Simulation summary

MACE-MPA-0 (machine-learned potential) run on trigonal AlGa₂As₃ (No. 156) finished: shear modulus (Hill average) = 34.05 GPa, Young's modulus (Hill average) = 88.11 GPa, Poisson's ratio (Hill average) = 0.294, Vickers hardness (empirical estimate) = 5.142 GPa, longitudinal speed of sound in a polycrystal = 5.035 km/s, transverse speed of sound in a polycrystal = 2.721 km/s
r2SCAN+rVV10 run on C (Fd-3m) finished: shear modulus (Hill average) = 549.9 GPa, Young's modulus (Hill average) = 1176 GPa, elastic constant C11 = 1113 GPa, elastic constant C12 = 125.6 GPa, elastic constant C44 = 590.9 GPa [experiment: shear modulus 535 GPa (diamond, Voigt-Reuss-Hill average), Young's modulus 1000 GPa (diamond, 298 K), C11 1040 GPa (diamond, single crystal, 298 K), C12 130 GPa (diamond), C44 578 GPa (single crystal, 300 K)]
PET-OMat-S (machine-learned potential) run on trigonal Mg₂Hg₄S₅Se (No. 156) finished: shear modulus (Hill average) = 16.16 GPa, Young's modulus (Hill average) = 43.71 GPa, elastic constant C11 = 71.44 GPa, elastic constant C12 = 40.85 GPa, elastic constant C13 = 34.75 GPa, elastic constant C33 = 79.96 GPa
SevenNet-l3i5 (machine-learned potential) run on CdHgZnSe3 (Imm2) finished: shear modulus (Hill average) = 15.49 GPa, Young's modulus (Hill average) = 41.92 GPa, Poisson's ratio (Hill average) = 0.353, longitudinal speed of sound in a polycrystal = 3.350 km/s, transverse speed of sound in a polycrystal = 1.597 km/s, elastic Debye temperature = 176.1 K
PET-MAD-S 1.6 (machine-learned potential) run on tetragonal GaAl₂N₃ (No. 119) finished: shear modulus (Hill average) = 124.8 GPa, Young's modulus (Hill average) = 309.0 GPa, elastic constant C11 = 402.2 GPa, elastic constant C12 = 38.33 GPa, elastic constant C13 = 148.8 GPa, elastic constant C33 = 290.0 GPa
PET-OMAD-S+D3(BJ) (machine-learned potential) run on tetragonal ordered Ga₀.₅Al₀.₅P (No. 115) finished: shear modulus (Hill average) = 43.58 GPa, Young's modulus (Hill average) = 111.8 GPa, elastic constant C11 = 154.1 GPa, elastic constant C12 = 36.98 GPa, elastic constant C13 = 66.67 GPa, elastic constant C33 = 124.4 GPa
PET-OMat-S (machine-learned potential) run on LaOs3Sn2 (P6/mmm) finished: shear modulus (Hill average) = 54.32 GPa, Young's modulus (Hill average) = 146.2 GPa, elastic constant C11 = 200.0 GPa, elastic constant C12 = 133.8 GPa, elastic constant C13 = 114.1 GPa, elastic constant C33 = 321.6 GPa
PET-OMat-S (machine-learned potential) run on hexagonal NbMoCo₆ (No. 187) finished: shear modulus (Hill average) = 113.6 GPa, Young's modulus (Hill average) = 291.3 GPa, elastic constant C11 = 388.1 GPa, elastic constant C12 = 169.7 GPa, elastic constant C13 = 119.4 GPa, elastic constant C33 = 415.9 GPa
PET-OMAD-S (machine-learned potential) run on orthorhombic Ti₂ZrVSi₄ (No. 47) finished: shear modulus (Hill average) = 50.90 GPa, Young's modulus (Hill average) = 135.7 GPa, Poisson's ratio (Hill average) = 0.333, longitudinal speed of sound in a polycrystal = 6.387 km/s, transverse speed of sound in a polycrystal = 3.196 km/s, elastic Debye temperature = 436.8 K
SevenNet-0 (machine-learned potential) run on orthorhombic Cu₂NiSn (No. 59) finished: shear modulus (Hill average) = 23.74 GPa, Young's modulus (Hill average) = 67.19 GPa
DFT-PBEsol run on layered LiRhO₂ (No. 166) finished: shear modulus (Hill average) = 50.53 GPa, Young's modulus (Hill average) = 134.2 GPa, elastic constant C11 = 259.1 GPa, elastic constant C12 = 121.4 GPa, elastic constant C13 = 75.09 GPa
SevenNet-0 (machine-learned potential) run on monoclinic Mg₂GeSiO₆ (No. 9) finished: shear modulus (Hill average) = 49.79 GPa, Young's modulus (Hill average) = 126.7 GPa, Poisson's ratio (Hill average) = 0.272, longitudinal speed of sound in a polycrystal = 6.778 km/s, transverse speed of sound in a polycrystal = 3.791 km/s, elastic Debye temperature = 552.5 K
PET-OMat-S (machine-learned potential) run on wurtzite cadmium(II) selenide finished: shear modulus (Hill average) = 15.83 GPa, Young's modulus (Hill average) = 42.53 GPa, elastic constant C11 = 67.70 GPa, elastic constant C12 = 37.60 GPa, elastic constant C13 = 30.32 GPa, elastic constant C33 = 74.54 GPa [experiment: shear modulus 15.29 GPa (polycrystal, 295 K, from pulse-echo speeds of sound), Young's modulus 42.17 GPa (polycrystal, 295 K, from pulse-echo speeds of sound), C11 74.6 GPa (hexagonal, 298 K, ultrasound), C12 45.2 GPa (hexagonal, point group 6mm, single crystal), C13 39.3 GPa (at room temperature, on a single crystal), C33 84.5 GPa (wurtzite)]
SevenNet-0 (machine-learned potential) run on antiperovskite Cr₃GaN finished: shear modulus (Hill average) = 51.78 GPa, Young's modulus (Hill average) = 144.2 GPa, elastic constant C11 = 370.9 GPa, elastic constant C12 = 150.6 GPa, elastic constant C44 = 29.54 GPa, Poisson's ratio (Hill average) = 0.393
r2SCAN+rVV10 run on trigonal ordered InSe₀.₅S₀.₅ (No. 164) finished: shear modulus (Hill average) = 16.18 GPa, Young's modulus (Hill average) = 41.11 GPa, elastic constant C11 = 75.29 GPa, elastic constant C12 = 25.94 GPa, elastic constant C13 = 13.31 GPa
DFT-PBE run on GaP (gallium monophosphide) finished: shear modulus (Hill average) = 51.19 GPa, Young's modulus (Hill average) = 125.6 GPa, elastic constant C11 = 125.0 GPa, elastic constant C12 = 52.31 GPa, elastic constant C44 = 64.41 GPa [experiment: shear modulus 58 GPa (zincblende, isotropic polycrystal average), Young's modulus 140 GPa, C11 141.2 GPa (zincblende, single crystal, 300 K, n-type, 1-8e16 cm-3), C12 62.5 GPa (cubic, single crystal), C44 71.6 GPa (zincblende)]